Compound & Space group & lab value & Functional & Static dielectric constant ε_0 \\
\hline
ScAlSe3 & Cmc21, orthorhombic & - & r2SCAN+rVV10 & 11 \\
Mg3ZnTe4 & I-42m & - & r²SCAN & 8 \\
LiNbS2 & R3m, rhombohedral & - & r²SCAN & 16 \\
ZnCl2 & R3 & - & r2SCAN+rVV10 & 4 \\
Ruddlesden-Popper distrontium titanate & I4/mmm, tetragonal & static permittivity 39.41 (tetragonal Ruddlesden-Popper n=1, ceramic, Hakki-Coleman dielectric resonator) & r²SCAN & 60 \\
SrCd2As2 & P-3m1 & - & r²SCAN & 20 \\
K2AgNbO4 & Amm2, orthorhombic & - & r²SCAN & 26 \\
K2P2O5F2 & C2/c, monoclinic & - & r2SCAN+rVV10 & 4 \\
LiScTe2 & I41/amd & - & r²SCAN & 29 \\
KNO & P21/m & - & r²SCAN & 6 \\
LuIn2F9 & C2/c, monoclinic & - & r²SCAN & 5 \\
rubidium silicofluoride (Rb2SiF6) & Fm-3m, cubic & - & r2SCAN+rVV10 & 4 \\
NaBeAs & P63/mmc, hexagonal & - & r2SCAN+rVV10 & 11 \\
K2AgVSe4 & Fddd, orthorhombic & - & r2SCAN+rVV10 & 8 \\
Cs2HgF4 & I4/mmm, tetragonal & - & r²SCAN & 10 \\
Ba(N3)Cl & P21/m, monoclinic & - & HSE06 & 8 \\